DFT results

We ran GGA-PBE on KO3Br [R3m] (-1% biaxial strain in the (0001) plane) (remark: without LO-TO splitting) and found that its ω_max(Γ) is 760 cm-1. We ran GGA-PBEsol on CdPb3SeTe3 [P4/mmm, no. 123] (lattice fixed to that of CdHg3SeTe3) (remark: doubtful) and found that its N(E) within ~0.2 eV of E_F is 0.069 states/eV per atom. When EuSrHfZrO6 [F-43m, no. 216] (at a pressure of 2 GPa) is calculated with GGA-PBE, the volume is 14.1 Å³ per atom. When Sc2Cd2CP2 [P-6m2, no. 187] is calculated with PET-OMAD-S (machine-learned potential), the VRH shear modulus G is 40.71 GPa, the E_VRH is 106.5 GPa, the elastic stiffness constant C11 is 138.2 GPa, the elastic stiffness constant C12 is 80.74 GPa, the elastic stiffness constant C13 is 45.30 GPa and the elastic stiffness constant C33 is 216.7 GPa. We ran WC on spinel CdIn2O4 [Fd-3m, no. 227] (+1.5% axial strain along [110] at fixed cross-section) and found that its calculated band-gap energy is 0.79 eV. We ran GGA-PBE on LaAlO3 [Pm-3m] (on the lattice of LaMnO3) and found that its calculated E_g^dir is 3.538 eV. Experimentally, unstrained LaAlO3 (R-3c) has a band gap of 5.6 eV (single crystal, optical measurement). We ran GGA-PBEsol on hafnium tin oxide (HfSnO4) [P21/m, no. 11] (biaxially strained by -1% in the (010) plane) and found that its maximum distance from Hf to its first-shell neighbors is 2.345 Å and its out-of-plane strain normal to (010) is 0.797 %. We ran GGA-PBE on the Ag-Cu-Al compound Ag3CuAl8 [C222, no. 21] (biaxially strained by -1.6% in the (001) plane) (remark: doubtful) and found that its N(E) within ~0.4 eV of E_F is 0.309 states/eV per atom and its energy relative to the unstrained structure is 3.933 meV atom⁻¹. When TaAsBr [P-3m1, no. 164] (lattice fixed to that of TaPBr) is calculated with GGA-PBE, the calculated band-gap energy is 0.00 eV. We ran HSE06@PBE on zinc blende ZnTe and found that its calculated E_g^dir is 1.936 eV. In experiments on ZnTe (F-43m), the band gap is 2.25 eV (zinc blende). When indium gallium aluminum arsenide (In3Ga2AlAs6) [P3m1, no. 156] is calculated with GGA-PBE, the ΔH_f is -0.30 eV/atom. We ran GGA-PBE on Ca2SnPCl3 [P4/mmm, no. 123] and found that its crystallographic density D_x is 2.906 g/cm^3, its average nearest-neighbor distance ⟨d_NN⟩ is 2.863 Å, its a-axis length is 5.799 Å, its c-axis length is 5.714 Å and its average of the 6 shortest interatomic distances from the Ca site is 2.885 Å.